Calculated properties

CaYRh₄ (No. 216) by TM => mean atomic volume 17.5 A^3/atom
NiPtPb2 (P-3m1) by SevenNet-0 (machine-learned potential) => C44 34.05 GPa, isotropic Poisson ratio (VRH) 0.365, polycrystalline longitudinal sound velocity 3.124 km s⁻¹, polycrystalline transverse sound velocity 1.441 km s⁻¹, elastic Debye temperature θD 174.5 K
EuZn₃In (No. 107) by HSEsol => calculated VBM–CBM gap 0.00 eV
Ti₂Nb₅ (No. 166) by PBEsol => lowest optical phonon frequency at Γ (imaginary shown as negative) 66.44 cm-1
Mo₂PtRh (No. 123) by BEEF-vdW => average DOS within approximately ±0.2 eV of the Fermi level 0.771 states/eV per atom, average electron speed at the Fermi level 4.387 10⁵ m/s
Lu₂TaNbO₈ (No. 82) by r2SCAN => εs 21.1
Cd₂Pb₂SeTe₃ (No. 156) by sX-LDA => calculated smallest valence-to-conduction band gap at the same k-point 1.772 eV
face-centered cubic Al, -3.6% [111] uniaxial strain by WC (remark: doubtful: the k-mesh, or the interpolation on it, may be too coarse) => E_strained − E_unstrained 10.73 meV atom⁻¹, uniaxial normal stress (compression negative) -6.027 GPa
BaPt₂Ni (No. 166) by r2SCAN => mean atomic volume 23.1 A^3/atom
Ge₃N₄ (No. 220) by evGW0@r2SCAN => calculated VBM–CBM gap 3.74 eV
PtIn2 (Fm-3m) by LDA => mean atomic volume 20.7 A^3/atom; vs measured: volume 21.48 Å³/atom (diffraction)
ZrS₂ (No. 186), +3% [112̄0] uniaxial strain by HSE06+D3 (remark: without LO-TO splitting) => highest phonon wavenumber at q = 0 (without LO–TO splitting) 352 cm-1; vs measured: unstrained ZrS2 (1T trigonal, P-3m1): highest zone-centre phonon 334 cm⁻¹ (300 K, micro-Raman spectroscopy)
SrBeSbH (P3m1), -3% uniaxial strain along [0001] by HSE06 => calculated VBM–CBM gap 2.02 eV
SrCoO₆I (No. 149) by SevenNet-l3i5 (machine-learned potential) => incompressibility 64 GPa
Na₂Pd₃Se₄ (No. 69) by PBEsol => mean atomic volume 22.1 A^3/atom
Li2BaMg2Ga2 (R-3m) by HSE06 => C33 64.96 GPa, C44 16.12 GPa, isotropic Poisson ratio (VRH) 0.241, polycrystalline longitudinal sound velocity 4.118 km s⁻¹, polycrystalline transverse sound velocity 2.405 km s⁻¹, elastic Debye temperature θD 273.4 K
AgHTe (No. 11), using the NaHTe cell parameters by HSE06 => calculated smallest valence-to-conduction band gap at the same k-point 1.555 eV
Na2V2Br5Cl (Amm2) by r2SCAN+rVV10 (remark: not the ground state) => highest spin magnetic moment among all atomic sites 2.603 μB
Hg₃ZnSTe₃ (No. 160) by SevenNet-0 (machine-learned potential) => E_form -0.25 eV atom⁻¹
BaCaBiF (No. 129) by PET-MAD-S 1.6 (machine-learned potential) => G_VRH 18.56 GPa, E_Hill 46.85 GPa, C11 60.10 GPa, C12 16.30 GPa, C13 23.98 GPa, C33 47.19 GPa
Li₂InGaSe₄ (No. 82) by HSE06 => mean atomic volume 24.9 A^3/atom
VMoNbS₆ (No. 8), +2% isotropic strain within the (001) plane by HSE06+D3(BJ) (remark: doubtful) => calculated smallest valence-to-conduction band gap at the same k-point 0.270 eV
CuIn₃P₂S₂ (No. 115) by SevenNet-l3i5 (machine-learned potential) => mean atomic volume 24.0 A^3/atom
CdIr2Sn2 (P-3m1) by OFR2 => mean atomic volume 19.2 A^3/atom
In₂Al₂N₃P (No. 25) by LDA (remark: doubtful: it includes the strain energy of another functional's geometry) => E_form -0.63 eV atom⁻¹
Lu₂Ge₂O₇ (No. 227), using the Lu₂Si₂O₇ cell parameters by HISS+SOC => calculated VBM–CBM gap 7.80 eV
RaInO₆I (No. 149) by LDA => G_VRH 34.50 GPa, E_Hill 91.79 GPa, C11 171.7 GPa, C12 98.61 GPa, C13 55.24 GPa
CsAcF₄ (No. 123) by PBEsol+SOC => lowest optical phonon frequency at Γ (imaginary shown as negative) 62.35 cm-1
Ga₅N₂As₃ (No. 160), under an applied pressure of 9 GPa by r2SCAN (remark: without LO-TO splitting) => highest phonon wavenumber at q = 0 (without LO–TO splitting) 661 cm-1
TiSnPtS₆ (No. 146), biaxially strained by +2.4% in the (0001) plane, cell otherwise fixed by LDA => calculated VBM–CBM gap 0.28 eV
AgIr₂Cu (No. 123) by OFR2 => E_form 0.41 eV atom⁻¹
CaMn₂Sn₂ (No. 139) by PET-OMat-S (machine-learned potential) (remark: without LO-TO splitting) => highest phonon wavenumber at q = 0 (without LO–TO splitting) 202 cm-1